First-principles data

When a (010)-oriented surface of Y₂Se₂Te (Immm, No. 71) (8.4 Å film) is calculated with SCAN+rVV10, the valence band maximum below the vacuum level is 5.52 eV.
We ran HSE06 on a (010)-oriented surface of Nb₂Te₃ (P2₁/m, No. 11) (5.4 Å film) (remark: doubtful: this k-mesh is coarse for a metal) and found that its valence band maximum below the vacuum level is 5.01 eV.
When a (112̄0)-oriented surface of ZnHg₃CdTe₅ (R3m, No. 160) (6.8 Å film) is calculated with PBEsol, the valence band maximum below the vacuum level is 5.02 eV.
We ran PBEsol on the (11-20) surface of SrRuAlO6 (P312) (5.0 Å film) and found that its valence band maximum below the vacuum level is 6.32 eV.
When a nanosheet of SnPbS₂ (P2₁/c, No. 14) (2 layers) is calculated with rVV10, the valence band maximum below the vacuum level is 4.64 eV.
When a (100)-oriented surface of BiSrLi (Pnma, No. 62) (12.1 Å film) is calculated with HSEsol, the valence band maximum below the vacuum level is 4.02 eV.
When a (101̄0)-oriented surface of InSbSe₂ (R3̄m, No. 166) (12.0 Å film) is calculated with LDA, the valence band maximum below the vacuum level is 4.78 eV.
When a (112̄0)-oriented surface of Li₂Ba₂SbBi (P6̄m2, No. 187) (4.9 Å film) is calculated with PBEsol, the valence band maximum below the vacuum level is 2.75 eV.
We ran HSE06 on the (110) surface of Cu2HgGeS2Se2 (Fmm2) (5.6 Å film) and found that its valence band maximum below the vacuum level is 6.41 eV.
We ran HSE06 on a (010)-oriented surface of Zn₂Hg₃SeTe₄ (Imm2, No. 44) (4.4 Å film) and found that its valence band maximum below the vacuum level is 5.44 eV.
When a (001)-oriented surface of SnO₂ (Fd3̄m, No. 227) (9.0 Å film) is calculated with LAK, the valence band maximum below the vacuum level is 6.53 eV. Experiment gives SnO2 (rutile, P42/mnm) an ionisation energy of 8.5 eV.
We ran optB88-vdW on the (100) surface of AgPbSeF (P4/nmm) (12.3 Å film) and found that its valence band maximum below the vacuum level is 4.97 eV.
We ran PBEsol+D3(BJ) on the (010) surface of Ga2AlP2Sb (Cm) (4.0 Å film) and found that its valence band maximum below the vacuum level is 5.46 eV.
We ran LDA on a (010)-oriented surface of InSc₂N₃ (C2/c, No. 15) (14.4 Å film) and found that its valence band maximum below the vacuum level is 4.30 eV.
When a (111)-oriented film of ThCs₂I₆ (about 14 Å thick (on the ordered crystal's own axes), with Cl for the outermost I) is calculated with r2SCAN, the valence band maximum below the vacuum level is 5.82 eV.
When a (001)-oriented surface of ZnCaAs (C2/m, No. 12) (12.7 Å film) is calculated with HSE06, the valence band maximum below the vacuum level is 3.33 eV.
When a (010)-oriented surface of In₃ScY₂Se₆ (C2/m, No. 12) (18.0 Å film) is calculated with MS1, the valence band maximum below the vacuum level is 3.72 eV.
When a (110)-oriented film of BiAuSr₂ (about 8 Å thick, with As for the outermost Bi) is calculated with optB88-vdW, the valence band maximum below the vacuum level is 3.16 eV.
We ran r²SCAN+D4 on a (100)-oriented surface of ordered Mg₀.₅Zn₀.₅O (Pmma, No. 51) (19.1 Å film) and found that its valence band maximum below the vacuum level is 5.28 eV.
We ran HISS on lead replacing bismuth in a sheet of Bi₂NiF₈ (1 in 6) (remark: not the ground state) and found that its valence band maximum below the vacuum level is 8.68 eV.
We ran vdW-DF2 on the (100) surface of RbSrSb (P4/nmm) (8.4 Å film) and found that its valence band maximum below the vacuum level is 2.81 eV.
When a (100)-oriented surface of AlGa₂As₃ (C2, No. 5) (18.0 Å film) is calculated with PBEsol, the valence band maximum below the vacuum level is 5.06 eV.
We ran HLE17 on a (100)-oriented surface of KCO₂H (Cmcm, No. 63) (5.8 Å film) and found that its valence band maximum below the vacuum level is 8.76 eV.
We ran r2SCAN on a (100)-oriented surface of Sn₂CdBeAs₄ (I4̄, No. 82) (11.6 Å film) and found that its valence band maximum below the vacuum level is 4.91 eV.